Simulation summary

With DFT (PBEsol), we obtain for Cs2SrI3Cl in Immm a V/N of 48 Å³/atom.
With PET-MAD-S 1.6 (machine-learned potential), we obtain for RbTlPb2Cl6 (rubidium thallium lead chloride) in R3 a lowest optical-branch frequency at the BZ center (negative for an imaginary mode) of 37.83 cm-1.
Calculations on Cr3Si-type Ta3Pt with DFT (PBEsol) yield a N(E) within ~0.2 eV of E_F of 1.228 states/eV per atom, a Voigt–Reuss–Hill shear modulus of 104.2 GPa, a VRH-averaged elastic modulus E of 273.6 GPa, an elastic constant C11 of 466.8 GPa, an elastic constant C12 of 133.0 GPa and an elastic constant C44 of 75.28 GPa.
Calculations on 8H-ZnS in P63mc (-3.6% biaxial strain in the (10-10) plane) with DFT (PBEsol) yield a V/N of 18 Å³/atom. In experiments on unstrained ZnS (8-layer polytype, P63mc), the volume is 19.71 Å³/atom (diffraction).
Calculations on MgHg3Se4 in I-42m with hybrid DFT (HSE06) yield a computed band-gap energy of 0.7 eV.
With DFT (PBEsol), we obtain for La6N2O2SeS3 in Cm a static dielectric constant ε_0 of 18.
Calculations on Al3As2Sb in I-4m2 (+2.25% isotropic strain within the (110) plane) with DFT (r2SCAN) yield a lowest optical-branch frequency at the BZ center (negative for an imaginary mode) of 77.90 cm-1, an average lattice thermal conductivity at room temperature of 45.10 W m⁻¹ K⁻¹, a lattice contribution to the thermal conductivity normal to the c axis at room temperature of 51.49 W m⁻¹ K⁻¹ and an orientation-averaged phonon thermal conductivity at room temperature for isotopically pure material of 46.15 W m⁻¹ K⁻¹.
With r2SCAN+SOC, we obtain for Mo2TaVC4 in R-3m a formation energy from the elements of -0.3 eV per atom.
With r2SCAN+D3(BJ)-ATM, we obtain for ZrAgAl intermetallic in I4mm a N(E) within ~0.2 eV of E_F of 0.429 states/eV per atom, a mean carrier speed at the Fermi energy of 4.907 10⁵ m/s, a Drude plasma energy ħω_p averaged over directions of 4.222 eV, a free-carrier plasma energy in the ab plane of 4.407 eV, a c-axis Drude plasma frequency of 3.825 eV and a ⟨ρλ⟩ (orientational average) of 15.99 10⁻¹⁶ Ω m².
With DFT (PBEsol), we obtain for SnPb2SiO8 in Cmmm a Voigt–Reuss–Hill shear modulus of 70.35 GPa, a VRH-averaged elastic modulus E of 186.3 GPa, a Voigt-Reuss-Hill Poisson ratio ν_VRH of 0.324, a polycrystalline longitudinal sound velocity of 5.817 km/s, an aggregate shear-wave velocity V_S of 2.968 km/s and a Debye characteristic temperature from elastic data of 433.2 K.
With DFT (r2SCAN), we obtain for MgAgAl4 in C2/m (+1.6% biaxial strain in the (001) plane) a V/N of 17 Å³/atom.
With MACE-MPA-0 (machine-learned potential), we obtain for Sr2GaO3H in I4mm an elastic constant C44 of 42.95 GPa, a Voigt-Reuss-Hill Poisson ratio ν_VRH of 0.261, a polycrystalline longitudinal sound velocity of 5.432 km/s, an aggregate shear-wave velocity V_S of 3.091 km/s and a Debye characteristic temperature from elastic data of 422.8 K.
With hybrid DFT (HSE06), we obtain for Cd2YSbO6 in R3 a computed smallest direct gap of 3.506 eV.
With rVV10, we obtain for ordered Ge0.75Si0.25 in Pmma (+3% isotropic strain within the (010) plane) a lowest optical-branch frequency at the BZ center (negative for an imaginary mode) of 66.74 cm-1.
With PET-MAD-S 1.6+D3(BJ) (machine-learned potential), we obtain for Bi2STeBr2 in P3m1 a formation energy from the elements of -0.7 eV per atom.
Calculations on tribarium tungstate (Ba3WO6) in R-3 with PBEsol+U yield a V/N of 18 Å³/atom.